Simulation summary

- Er2SbSe (space group R-3m), on the lattice of Sc2SbSe: HSE06 hybrid DFT magnetic moment per atom 1.5 Bohr magnetons per atom
- R-phase bismuth ferrite, [0001], [11-20] shear strain component = +3.6%: r2SCAN meta-GGA electron effective mass 3.74 m₀
- Hf4SnS3Se7 (space group P3m1), [1-100] axis strained uniaxially by -1.6%: HSE06+D3 mean strain normal to the load axis 0.245 %
- VMoO5 (space group P4/n): DFT-LDA calculated band gap 0.0 eV; vs lab value: band gap 1.6 eV (photoacoustic spectroscopy)
- Al2PoTe2 (space group Imm2): DFT (PBEsol) harmonic mean of the directional hole effective masses 0.524 m₀, isotropic shear modulus μ (Hill approximation) 15.87 GPa, VRH-averaged elastic modulus E 39.70 GPa, ν_VRH 0.251, aggregate compressional wave velocity V_P 2.982 km/s
- Ta3CrAl2C2 (space group P3m1): DFT (PBEsol) lattice parameter along the a axis 3.027 Å, c-axis lattice parameter 13.45 Å, ρ 10.46 g/cm3, mean nearest-neighbor separation 2.260 Å
- MnSeO4 (space group Cmcm): revTPSS magnetic moment per atom 0.8 Bohr magnetons per atom
- PtPd2Zn6 (space group C2/m), -2.25% biaxial strain in the (001) plane: HSE06 hybrid DFT mean atomic volume 14 Å³/atom
- Lu2Os2O7 pyrochlore: DFT (PBEsol) (remark: doubtful) reflectance (589 nm) 4.913 %, refractive index at a wavelength of 589 nm 1.569, extinction coefficient k at 589 nm 0.015, refractive index at a wavelength of 193 nm 2.990, extinction coefficient k at 193 nm 0.875
- Si3Se4 (space group C2/m): r2SCAN meta-GGA formation energy 0.0 eV/atom
- LaFe3Ge2 (space group P63/mmc), magnetic ordering: ferromagnetic: DFT (PBEsol) calculated band gap 0.0 eV
- Pb7SiC4 (space group P3m1): rev-vdW-DF2 N(E) within ~0.4 eV of E_F 0.317 states/eV per atom
- FeCo5Al4 (space group P4/mmm), pressure: 5 GPa: MN15-L magnetic moment per atom 0.5 Bohr magnetons per atom
- CoPt2 (space group I4/mmm), biaxially strained by +1% in the (001) plane: MEAM (force field) mean atomic volume 14 Å³/atom
- TlMnOSe (space group P4/nmm): r²SCAN+rVV10 (remark: doubtful: it includes the strain energy of another functional's geometry) formation energy -0.8 eV/atom
- MnSe5F (space group P1): rev-vdW-DF2 N(E) within ~0.2 eV of E_F 0.242 states/eV per atom, electron spin polarization in an energy window around E_F 30.07 %, largest local magnetic moment (spin contribution) 4.197 μ_B
- Ba2AuAg3Ge4 (space group P-4m2), in the unit cell of Ba2AuAg3Sn4: r2SCAN meta-GGA N(E) within ~0.2 eV of E_F 0.525 states/eV per atom
- InGa3Al2As2Sb4 (space group P1): HSE06 hybrid DFT calculated lowest direct band-gap energy E_dir 1.017 eV
- Hg6TeS3Se2, sheet, biaxial strain ε_∥ = +0.8%: DFT-LDA (remark: doubtful) valence band maximum below the vacuum level 5.6 eV
- Ca2AgHgAs2 (space group P-6m2), on the lattice of Ca2AgAuAs2: r²SCAN-L N(E) within ~0.2 eV of E_F 0.509 states/eV per atom
- Rh8Al5Ga3 (space group P1), P1-type order, 50% pairs of dissimilar atoms: WC (remark: doubtful: it includes the strain energy of another functional's geometry) configurational energy relative to the ordered P1 structure containing 58% unlike pairs -0.486 meV per atom
- PtFe6Ni7 (space group P4/mmm), pressure: 6 GPa: r2SCAN meta-GGA lattice parameter along the a axis 2.527 Å, c-axis lattice parameter 24.54 Å, ρ 9.974 g/cm3, mean nearest-neighbor separation 2.485 Å, shortest Fe–X distance (X in the first shell) 2.480 Å, longest Fe bond length in the first coordination shell 2.527 Å
- Fe2Co2Ni5Au3 (space group Cm): HSE06 hybrid DFT magnetic moment per atom 1.3 Bohr magnetons per atom
- HfFeNiSi2 (space group I-4m2): r²SCAN-L formation energy -0.6 eV/atom
- ZrGaNi6 (space group P4/mmm): vdW-DF-C09 calculated band gap 0.0 eV
- Mn2FeRh2CoAl2 (space group P-4m2): DFT (PBEsol) N(E) within ~0.2 eV of E_F 0.734 states/eV per atom, electron spin polarization in an energy window around E_F 94.50 %, isotropic shear modulus μ (Hill approximation) 97.28 GPa, VRH-averaged elastic modulus E 252.2 GPa, stiffness matrix element C11 368.3 GPa, stiffness matrix element C12 82.00 GPa
- C2As2F12N2Te4 (space group P21/c), at 0.5 GPa: HSE06+D3 (remark: doubtful) harmonic mean of the directional hole effective masses 4.683 m₀
- Ti3SbO2 (space group P-3m1), pressure: 3 GPa: r²SCAN+SOC N(E) within ~0.2 eV of E_F 0.785 states/eV per atom
- Au2CuBi (space group P4/mmm): MS0 N(E) within ~0.2 eV of E_F 0.287 states/eV per atom, mean Fermi speed 8.716 10⁵ m/s
- nickel monosilicide (space group Pmmn): DFT (PBEsol) mean atomic volume 11 Å³/atom; vs lab value: NiSi (Pnma): volume 12.10 Å³/atom (diffraction)
- tetragonal Be12Ti: DFT (PBEsol) N(E) within ~0.4 eV of E_F 0.212 states/eV per atom
- HgN3 (space group P21/c): r²SCAN+D3(BJ) harmonic mean of the directional hole effective masses 0.770 m₀